- tetragonal BeZnO2 (I-42d), copper replacing beryllium, substituted fraction x = 1/8: PBE+U calculated width of the largest electronic gap close to EF 1.399 eV, calculated energy separation between the highest filled and lowest empty states 0.000 eV
- wurtzite cadmium sulfide, -0.8% biaxial strain in the (0001) plane: GGA-PBE calculated width of the largest electronic gap close to EF 1.098 eV, calculated energy separation between the highest filled and lowest empty states 1.098 eV [experimental value: unstrained CdS (P63mc): band gap 2.42 eV]
- orthorhombic SnGeO4 (Cmmm), bismuth replacing germanium, substituted fraction x = 1/4: optB88-vdW calculated width of the largest electronic gap close to EF 0.470 eV, calculated energy separation between the highest filled and lowest empty states 0.000 eV
- trigonal InAlN2 (P3m1), neutral nitrogen monovacancy (site 5 of 6), 36-atom host supercell: WC (remark: doubtful: the moment doesn't fit the electron count, so bands are partly filled on this k-mesh) calculated width of the largest electronic gap close to EF 0.686 eV, calculated energy separation between the highest filled and lowest empty states 0.000 eV [experimental value: Al0.5In0.5N (alloy, wurtzite, P63mc): optical gap 2.56 eV (film, sputtered on sapphire, degenerate n-type 10^20-10^21 cm-3, Burstein-Moss shifted)]
- InAlP2 (R3m), neutral Al vacancy (site 3 of 4), 48-atom cell: HSEsol (remark: doubtful: the moment doesn't fit the electron count, so bands are partly filled on this k-mesh) calculated width of the largest electronic gap close to EF 1.069 eV, calculated energy separation between the highest filled and lowest empty states 0.000 eV, total spin magnetic moment of the cell 1.95 μB, maximum atom-resolved spin moment 0.327 μB [experimental value: Al0.5In0.5P (alloy, F-43m): smallest direct gap 2.61 eV (film, 6e+17 carriers per cm³, p-type cladding layer in laser structure, photoreflectance)]
- rhombohedral Mg2CdZnS4 (R3m): r2SCAN meta-GGA calculated width of the largest electronic gap close to EF 2.483 eV, calculated energy separation between the highest filled and lowest empty states 2.483 eV
- cubic strontium titanate, cadmium replacing strontium, substituted fraction x = 1/8: PW91 calculated width of the largest electronic gap close to EF 1.807 eV, calculated energy separation between the highest filled and lowest empty states 1.807 eV [experimental value: undoped SrTiO3 (cubic perovskite, Pm-3m): band gap 3.2 eV]
- monoclinic Ga3Al2As4Sb (Cm): HSE06 hybrid DFT calculated width of the largest electronic gap close to EF 0.461 eV, calculated energy separation between the highest filled and lowest empty states 0.461 eV
- trigonal GeSi2 (P-3m1), neutral germanium interstitial, in-plane biaxial strain of -1.2%, (0001) orientation (pseudocubic {111}), 54-atom simulation cell: GFN1-xTB (tight binding) calculated width of the largest electronic gap close to EF 0.235 eV, calculated energy separation between the highest filled and lowest empty states 0.000 eV
- monoclinic HZO (Pc), lanthanum replacing zirconium, substituted fraction x = 1/4: B3LYP calculated width of the largest electronic gap close to EF 3.884 eV, calculated energy separation between the highest filled and lowest empty states 2.034 eV, total spin magnetic moment of the cell 1 μB, maximum atom-resolved spin moment 0.550 μB
- rhombohedral Ca3P2O8 (R-3m): GGA-PBE calculated width of the largest electronic gap close to EF 5.666 eV, calculated energy separation between the highest filled and lowest empty states 5.666 eV
- rhombohedral Pb2STe (R-3m), arsenic replacing tellurium, As doping level: 25%: GGA-PBE calculated width of the largest electronic gap close to EF 0.291 eV, calculated energy separation between the highest filled and lowest empty states 0.000 eV
- hexagonal KSnAs (P6_3mc), neutral oxygen in an interstitial position, 24-atom host supercell: r2SCAN meta-GGA calculated width of the largest electronic gap close to EF 0.661 eV, calculated energy separation between the highest filled and lowest empty states 0.661 eV [experimental value: undoped KSnAs (P63mc): optical gap 0.65 eV (from a Tauc plot for an indirect gap, at an unstated temperature, by diffuse reflectance)]
- orthorhombic zinc sulfide (Imm2), neutral hydrogen in an interstitial position, biaxially strained by +0.75% in the (110) plane, cell of 32 atoms: GGA-PBEsol calculated width of the largest electronic gap close to EF 1.628 eV, calculated energy separation between the highest filled and lowest empty states 0.000 eV [experimental value: undoped ZnS (phase not stated): band gap 3.7 eV (bulk)]
- orthorhombic SnGeTiSiO8 (Imm2): HSE06 hybrid DFT calculated width of the largest electronic gap close to EF 3.682 eV, calculated energy separation between the highest filled and lowest empty states 3.682 eV
- trigonal HfSiC2 (P3m1), gallium replacing silicon (site 1 of 2), substituted fraction x = 1/8: r2SCAN meta-GGA calculated width of the largest electronic gap close to EF 1.160 eV, calculated energy separation between the highest filled and lowest empty states 0.000 eV
- hexagonal K6ZnS4 (P6_3mc), arsenic replacing sulfur (7-fold site), As doping level: 12.5%: PBE+D3 calculated width of the largest electronic gap close to EF 1.287 eV, calculated energy separation between the highest filled and lowest empty states 0.000 eV
- tetragonal CGeSi14 (P-4m2), neutral lithium in an interstitial position, 32-atom host supercell: GGA-PBE calculated width of the largest electronic gap close to EF 0.239 eV, calculated energy separation between the highest filled and lowest empty states 0.000 eV
- WMo3S6Se2 (P3m1): PBE+D3(BJ) calculated width of the largest electronic gap close to EF 0.305 eV, calculated energy separation between the highest filled and lowest empty states 0.305 eV
- rhombohedral lithium hexafluoroniobate (R-3): LAK calculated width of the largest electronic gap close to EF 5.998 eV, calculated energy separation between the highest filled and lowest empty states 5.998 eV
- Ba4Ta2O9 (P63/m), Ti substituting for Ta, 1 in 4: HSEsol calculated width of the largest electronic gap close to EF 4.770 eV, calculated energy separation between the highest filled and lowest empty states 0.507 eV, total spin magnetic moment of the cell 1 μB, maximum atom-resolved spin moment 0.228 μB
- hexagonal titanium dioxide (P6_222), nitrogen replacing oxygen, N doping level: 16.7%: HSE06 hybrid DFT calculated width of the largest electronic gap close to EF 1.747 eV, calculated energy separation between the highest filled and lowest empty states 1.527 eV, total spin magnetic moment of the cell 1 μB, maximum atom-resolved spin moment 0.572 μB [experimental value: undoped TiO2 (phase not stated): band gap 3.0 eV (298 K)]
- triclinic SiGe3N4O2 (P1): GGA-PBE calculated width of the largest electronic gap close to EF 3.143 eV, calculated energy separation between the highest filled and lowest empty states 3.143 eV
- cubic Be4Te3Se (P-43m): GGA-PBEsol calculated width of the largest electronic gap close to EF 1.809 eV, calculated energy separation between the highest filled and lowest empty states 1.809 eV
- cadmium telluride: PBE0@PBE calculated width of the largest electronic gap close to EF 2.225 eV, calculated energy separation between the highest filled and lowest empty states 2.225 eV [experimental value: band gap 1.45 eV (cubic)]
- cubic cobalt aluminate (Fd-3m): HSEsol (remark: doubtful) calculated width of the largest electronic gap close to EF 4.871 eV [experimental value: CoAl2O4 (Fd-3m): band gap 3.9 eV (powder, nanostructure, diffuse reflectance)]
- rhombohedral Ge3Si (R3m), neutral germanium on the silicon site, 28-atom host supercell: HSE06 hybrid DFT calculated width of the largest electronic gap close to EF 1.183 eV, calculated energy separation between the highest filled and lowest empty states 1.183 eV
- platinum diselenide, arsenic replacing selenium in a sheet, substituted fraction x = 1/24: GGA-PBEsol calculated width of the largest electronic gap close to EF 0.963 eV, calculated energy separation between the highest filled and lowest empty states 0.000 eV
- cubic Si5C3 (P-43m), neutral carbon monovacancy, 32-atom host supercell: HSE06 hybrid DFT calculated width of the largest electronic gap close to EF 0.637 eV, calculated energy separation between the highest filled and lowest empty states 0.637 eV
- trigonal KZnLaH6 (P3m1), neutral zinc monovacancy, 54-atom host supercell: r2SCAN meta-GGA calculated width of the largest electronic gap close to EF 2.049 eV, calculated energy separation between the highest filled and lowest empty states 0.000 eV
- aluminum arsenide, neutral arsenic on the aluminum site, 32-atom host supercell: RPBE calculated width of the largest electronic gap close to EF 0.566 eV, calculated energy separation between the highest filled and lowest empty states 0.566 eV [experimental value: undoped AlAs (F-43m): band gap 2.17 eV (300 K)]
- triclinic CdZnNbVO7 (P1), aluminum replacing cadmium, substituted fraction x = 1/4: B3LYP (remark: doubtful) calculated width of the largest electronic gap close to EF 2.546 eV